Measurements on Ir3V (Pm-3m) find a volume of 13.83 Å³/atom (diffraction). According to r2SCAN+SOC, Ir3V in P6_3/mmc has an atomic volume of 13.8 Å^3/atom.
At the WC level, NbNaRb2OF5 in I4mm (remark: doubtful: the average over energy may be far from the value at the Fermi level itself, and can even change the other way) shows a density of states N(E) averaged over approximately EF ± 0.4 eV of 0.293 states/eV per atom.
According to DFT (PBEsol), a (001)-oriented ZnCaP surface in C2/m (film thickness 12.5 Å) has a CBM depth below vacuum of 2.17 eV.
At the DFT (PBEsol) level, neutral antisite cadmium on the zinc sublattice in Sn2Zn3CdO8 in R-3m (28 atoms per supercell) shows a calculated electronic gap between occupied and empty levels of 0.279 eV.
At the HISS+SOC level, a (010)-oriented ZrBa2Li2S5 surface in C2/m (film thickness 6.0 Å) (remark: doubtful: it includes the strain energy of another functional's geometry) shows a γ_surf of 0.79 J/m².
At the DFT-LDA level, SnGaZr4C2 in P-6m2 shows a density of states N(E) averaged over approximately EF ± 0.4 eV of 0.326 states/eV per atom.
According to HSE06 hybrid DFT, a (100)-oriented BiPd2Ca2 surface in P4/mbm (film thickness 11.6 Å) (remark: doubtful) has a density of states N(E) averaged over approximately EF ± 0.2 eV of 0.294 states/eV per atom.
At the DFT (PBEsol) level, Y4Ag4TeSe7 in P3m1 shows a formation energy from the elements of -1.16 eV atom⁻¹.
According to DFT (PBEsol), a neutral vacancy on the cesium sublattice in SnZnKCs in Amm2 (pure-element reservoirs, 32-atom supercell) has an E_f of 1.18 eV.
At the PBEsol+U level, carbon substituting for oxygen (site 1 of 3) in high-pressure δ-V2O5 (10% C-doped) shows a total spin magnetic moment of the cell of 2 Bohr magnetons and a max. atomic spin moment ms of 0.972 Bohr magnetons.
According to r2SCAN+rVV10, the (100) surface of MnPt2Cu6 in C2/m (10.5 Å film) (remark: not the ground state) has a work function φ of 4.36 eV.
According to r2SCAN+D3(BJ), BiSbS4 in Cm has an atomic volume of 23.8 Å^3/atom.
At the DFT (PBEsol) level, palladium substituting for gold (next to 10 Au and 2 Cr) in Au8Cr in I4/mmm (1 out of 24) shows a ΔE_sub of -0.35 eV.
According to GAM, As substituting for N in Ca3ZnN in Pm-3m (1 in 8) (remark: doubtful: it includes the strain energy of another functional's geometry) has a ΔE_sub of 0.89 eV.
According to r2SCAN meta-GGA, a (11-20)-oriented Zn2CuBa surface in R3m (film thickness 6.5 Å) has a γ_surf of 0.72 J/m².
According to DFT (PBEsol), a neutral vacancy on the germanium sublattice in ordered Sn0.25Ge0.125Si0.625 in Cmm2 (pure-element reservoirs, 32-atom supercell) (remark: doubtful) has an E_f of 2.14 eV.
According to DFT (PBEsol), Zn4SrSi3 in P4/mmm has a density of states N(E) averaged over approximately EF ± 0.4 eV of 0.220 states/eV per atom.
At the DFT (PBEsol) level, a (10-10)-oriented Ni5Cr surface in P-62m (film thickness 7.4 Å) shows a density of states N(E) averaged over approximately EF ± 0.2 eV of 1.552 states/eV per atom, an electron spin polarization in an energy window around EF of 8.77 % and a max. atomic spin moment ms of 0.808 Bohr magnetons.
At the HSE06 hybrid DFT level, ScBaSi in P4/nmm (remark: doubtful: it includes the strain energy of another functional's geometry) shows a formation energy from the elements of -0.54 eV atom⁻¹.
According to DFT (PBEsol), a (110)-oriented CoMoVTi surface in P4mm (film thickness 4.3 Å) has a γ_surf of 2.47 J/m².
At the r2SCAN meta-GGA level, NbTaCr2F12 in I4/mmm shows an atomic volume of 16.1 Å^3/atom.
At the HSE06 hybrid DFT level, a (11-20)-oriented Hf3N surface in P6_322 (film thickness 11.0 Å) shows a calculated band gap of 0.00 eV.
At the DFT (PBEsol) level, a (001) film of AgNiO2 (about 7 Å thick (on the ordered crystal's own axes)) shows a work function φ of 4.99 eV.
According to r2SCAN meta-GGA, the (100) surface of V2Co2Zn in P4/mbm (10.1 Å film) (remark: doubtful) has a total magnetic moment per atom of 0.33 μB/atom.